Calculated properties

When RuCuO2 in P2_1/m is calculated with r2SCAN, the crystallographic density Dx is 7.21 g/cm^3 and the E_coh is 4.74 eV per atom. We ran r2SCAN on BeCo2 in I4/mcm and found that its magnetic moment per atom is 1.1 μB per atom. When the (0 0 1) face of VZrNd2O6 in P2_1/c is calculated with r2SCAN (remark: may be polar), the surface formation energy is 1.6 J/m^2. We ran r2SCAN on BaNiTe3 in C2/m (remark: the magnetic order is undecided) and found that its highest magnetic moment on any atom is 0.37 μB, its net magnetization is 0.02 T, its magnitude of the spin polarisation of the Fermi-level density of states is 21 % and its magnetic energy difference ΔE = E_other − EFM (lowest-energy other order) is 0.0 meV per magnetic atom. When ordered In0.4Ga0.6N in C2 is calculated with r2SCAN, the formation energy from the elements is -0.4 eV per atom. When barium monoferrite (BaFe2O4) in Cmc2_1 is calculated with r2SCAN+U, the cell volume per atom is 16 Å³ per atom. When it is measured, the volume is 15.40 Å³/atom (diffraction). We ran r2SCAN on Ni2GaAlS5 in P63mc and found that its cell volume per atom is 19 Å³ per atom. When CdAgTeI in P3m1 is calculated with r2SCAN+rVV10, the formation energy from the elements is -0.4 eV per atom. When WAg2Rb8S8 in C2 is calculated with r2SCAN, the rigidity modulus is 5 GPa and the Young modulus is 13 GPa. We ran r2SCAN+U+rVV10 on V2O5 in C2/m and found that its cell volume per atom is 12 Å³ per atom. Experimentally, V2O5 (Pmmn) has a volume of 12.91 Å³/atom (diffraction). When MnFeSn in Pnma is calculated with r2SCAN, the crystallographic density Dx is 7.83 g/cm^3, the energy above the convex hull of competing phases is 139 meV per atom, the E_coh is 3.61 eV per atom and the density of states at the Fermi level is 0.57 per eV per atom. We ran r2SCAN on BiMn2Te in Pnma and found that its magnetic moment per atom is 2.1 μB per atom. When TiMoAl2 in P21/m is calculated with r2SCAN, the crystallographic density Dx is 5.32 g/cm^3, the E_coh is 4.76 eV per atom and the density of states at the Fermi level is 0.393 per eV per atom. We ran r2SCAN+U on Y3NiO6 in R-3 and found that its calculated direct gap Eg^dir is 1.13 eV. We ran r2SCAN on VSc2N3 in C2/m and found that its rigidity modulus is 163 GPa and its Young modulus is 394 GPa. When Mn5PtAs2 in I4/mcm is calculated with r2SCAN+rVV10, the magnetic moment per atom is 0.0 μB per atom. When VMg2O4 in I4_1/amd is calculated with r2SCAN+U, the cell volume per atom is 10 Å³ per atom. When WIn2SrTe6 in P-1 is calculated with r2SCAN, the crystallographic density Dx is 5.78 g/cm^3, the energy above the convex hull of competing phases is 144 meV per atom, the E_coh is 3.35 eV per atom and the density of states at the Fermi level is 0.10 per eV per atom. When AlN2O6F in P4bm is calculated with r2SCAN+rVV10, the crystallographic density Dx is 2.42 g/cm^3, the energy above the convex hull of competing phases is -23 meV per atom and the E_coh is 4.39 eV per atom. We ran r2SCAN+U on MgFe2Al2GeV2O12 in R3 and found that its calculated VBM–CBM gap is 0.7 eV. When CuYBaO3 in Cmce is calculated with r2SCAN, the crystallographic density Dx is 5.61 g/cm^3, the energy above the convex hull of competing phases is 35 meV per atom and the E_coh is 5.77 eV per atom. We ran r2SCAN on Mg2AgF6 in P4_2/mnm and found that its magnetic moment per atom is 0.0 μB per atom. When cadmium tin arsenide (CdSnAs2) in Pna2_1 is calculated with r2SCAN+rVV10, the rigidity modulus is 25 GPa and the Young modulus is 65 GPa. Measurements on CdSnAs2 (I-42d) find a Young's modulus of 75.3 GPa. When TaRuBiO7 in Pnma is calculated with r2SCAN+rVV10, the cell volume per atom is 12 Å³ per atom. When CaPdInGe2 in P4/nmm (no spin) is calculated with r2SCAN, the cell volume per atom is 21 Å³ per atom. We ran r2SCAN on Fe32AsS31 in P4mm and found that its highest magnetic moment on any atom is 3.04 μB and its net magnetization is 0.01 T. We ran GW (G0W0@r2SCAN) on Ti2NaGe2NOF18 in P2_1 (start: r²SCAN) and found that its calculated VBM–CBM gap is 8.1 eV. We ran r2SCAN on AlCoB in Pmmm and found that its crystallographic density Dx is 5.53 g/cm^3, its energy above the convex hull of competing phases is 111 meV per atom, its E_coh is 5.08 eV per atom and its density of states at the Fermi level is 0.28 per eV per atom. When Al4ZnCrTi2 in P4/mmm is calculated with PBEsol, the cell volume per atom is 15 Å³ per atom. We ran r2SCAN on IrSiO4 in Cmmm and found that its crystallographic density Dx is 8.49 g/cm^3, its energy above the convex hull of competing phases is 114 meV per atom, its E_coh is 5.73 eV per atom and its density of states at the Fermi level is 0.22 per eV per atom. We ran r2SCAN on BiAu7Cr in Pmmn and found that its highest magnetic moment on any atom is 3.81 μB, its net magnetization is 0.00 T, its magnitude of the spin polarisation of the Fermi-level density of states is 0.00 % and its magnetic energy difference ΔE = E_other − EFM (lowest-energy other order) is -39 meV per magnetic atom. When Mn2CaN2 in P-3m1 is calculated with HSE06, the calculated VBM–CBM gap is 1.4 eV.